DFT-PBEsol gives BiInAg4 (space group F-43m) an atomic volume of 20 Å³ per atom.

DFT (LDA) gives BaCaMg4Sb4 (space group Cmmm) (1 + 1 superlattice) an atomic volume of 28 Å³ per atom.

When BaTiO3 (P4mm) is measured, the volume is 12.81 Å³/atom (298 K, diffraction). DFT (LDA) predicts that tetragonal barium metatitanate (space group P4mm) has an atomic volume of 12 Å³ per atom.

DFT-r2SCAN gives Sn2Au5Cu5 (space group P2) (SL with (m, n) = (1, 1)) an atomic volume of 16 Å³ per atom.

DFT-PBEsol predicts that BaSrCa4SeTe5 (space group Cm) (1 + 1 superlattice) has an atomic volume of 33 Å³ per atom.

DFT-PBEsol predicts that InCuAu3 (space group P3m1) has an atomic volume of 19 Å³ per atom.

DFT-PBEsol gives Lu2SrH8 (space group P4/mmm) an atomic volume of 13 Å³ per atom.

DFT-PBEsol gives TiCr2Te4 (space group C2/m) an atomic volume of 23 Å³ per atom.